First-principles data

At the PBEsol level, NaCl-type potassium bromide shows a v_L (polycrystal) of 3.091 km s⁻¹, a shear sound speed (polycrystalline) of 1.711 km s⁻¹ and an elastic-constant Debye temperature T_D of 173.9 K. Measurements on it find a longitudinal speed of sound of 3.051 km/s (rock salt, single crystal, 300 K, Hill average of single-crystal constants, ultrasonic pulse), a transverse speed of sound of 1.7 km/s (at 298 K) and a Debye temperature of 174 K (near absolute zero).

At the SevenNet-l3i5 (machine-learned potential) level, AlCTa₃ (space group Pm3̄m) shows a v_L (polycrystal) of 5.257 km s⁻¹, a shear sound speed (polycrystalline) of 2.433 km s⁻¹ and an elastic-constant Debye temperature T_D of 327.3 K.

At the PET-OMAD-S (machine-learned potential) level, Mo (space group Im-3m) (at 5 GPa) shows a v_L (polycrystal) of 6.210 km s⁻¹, a shear sound speed (polycrystalline) of 3.035 km s⁻¹ and an elastic-constant Debye temperature T_D of 411.1 K. Experimentally, Mo (Im-3m) at ambient pressure has a longitudinal speed of sound of 6.29 km/s (293 K) and a transverse speed of sound of 3350 m/s, or 3.35 km/s (298 K). Experimentally, Mo (b.c.c., Im-3m) at ambient pressure has a Debye temperature of 377 K (298 K).

At the PET-OMAD-S (machine-learned potential) level, NaTl-type LiZn (space group Fd-3m) shows a v_L (polycrystal) of 4.409 km s⁻¹, a shear sound speed (polycrystalline) of 2.528 km s⁻¹ and an elastic-constant Debye temperature T_D of 348.0 K.

According to PBEsol, rock-salt BaSe (space group Fm-3m) (-2% biaxial strain in the (001) plane) has a v_L (polycrystal) of 3.870 km s⁻¹, a shear sound speed (polycrystalline) of 2.134 km s⁻¹ and an elastic-constant Debye temperature T_D of 218.5 K.

At the PBEsol level, cubic boron arsenide (space group F4̄3m) ((110) biaxial strain, ε = +2.4%) shows a v_L (polycrystal) of 7.450 km s⁻¹, a shear sound speed (polycrystalline) of 4.892 km s⁻¹ and an elastic-constant Debye temperature T_D of 658.3 K. In experiments on unstrained BAs (zincblende, F-43m), the Debye temperature is 800 K.

According to PBEsol, ordered ZnS₀.₅Te₀.₅ (space group P4̄m2) ((001) biaxial strain, ε = +3.6%) has a v_L (polycrystal) of 4.221 km s⁻¹, a shear sound speed (polycrystalline) of 2.302 km s⁻¹ and an elastic-constant Debye temperature T_D of 265.3 K.

At the PET-OMAD-S (machine-learned potential) level, B2 AgSc (space group Pm3̄m) shows a v_L (polycrystal) of 4.421 km s⁻¹, a shear sound speed (polycrystalline) of 2.213 km s⁻¹ and an elastic-constant Debye temperature T_D of 275.4 K.

According to PET-OMAD-S (machine-learned potential), NaI (space group Fm-3m) (at 1 GPa) has a v_L (polycrystal) of 2.929 km s⁻¹, a shear sound speed (polycrystalline) of 1.606 km s⁻¹ and an elastic-constant Debye temperature T_D of 169.4 K. In the lab, NaI (Fm-3m) at ambient pressure shows a longitudinal speed of sound of 2.72 km/s (298 K) and a Debye temperature of 164 K (calorimetric, near 0 K, from T^3 law). In the lab, NaI (NaCl structure, Fm-3m) at ambient pressure shows a transverse speed of sound of 1.518 km/s (polycrystal, derived from elastic constants and density, VRH average).

At the PBEsol level, ordered Sc₀.₅In₀.₅N (space group R3̄m) ((101̄0) biaxial strain, ε = -2.4%) shows a v_L (polycrystal) of 7.583 km s⁻¹, a shear sound speed (polycrystalline) of 4.283 km s⁻¹ and an elastic-constant Debye temperature T_D of 629.1 K.

According to PBEsol, ScAl2N3 (space group I-4m2) (-0.5% uniaxial strain along [110]) has a v_L (polycrystal) of 9.020 km s⁻¹, a shear sound speed (polycrystalline) of 4.548 km s⁻¹ and an elastic-constant Debye temperature T_D of 669.7 K.

According to PET-OMat-S (machine-learned potential), Al₆NP₅ (space group P31m) has a v_L (polycrystal) of 8.059 km s⁻¹, a shear sound speed (polycrystalline) of 4.524 km s⁻¹ and an elastic-constant Debye temperature T_D of 565.0 K.

According to PBEsol, PdRh (space group P4/mmm) has a v_L (polycrystal) of 5.576 km s⁻¹, a shear sound speed (polycrystalline) of 2.884 km s⁻¹ and an elastic-constant Debye temperature T_D of 398.8 K.

At the PBEsol level, B₄MgSc (space group Pmmm) shows a v_L (polycrystal) of 11.10 km s⁻¹, a shear sound speed (polycrystalline) of 7.164 km s⁻¹ and an elastic-constant Debye temperature T_D of 1100 K.

At the PET-OMat-S (machine-learned potential) level, ordered Nb₀.₅Ta₀.₅ (space group Pm3̄m) shows a v_L (polycrystal) of 4.021 km s⁻¹, a shear sound speed (polycrystalline) of 1.209 km s⁻¹ and an elastic-constant Debye temperature T_D of 155.7 K. Experimentally, Nb0.5Ta0.5 (alloy, Im-3m) has a Debye temperature of 261 K.

According to PET-OMat-S (machine-learned potential), Ca3GeP (space group Pm-3m) has a v_L (polycrystal) of 5.277 km s⁻¹, a shear sound speed (polycrystalline) of 3.069 km s⁻¹ and an elastic-constant Debye temperature T_D of 321.5 K.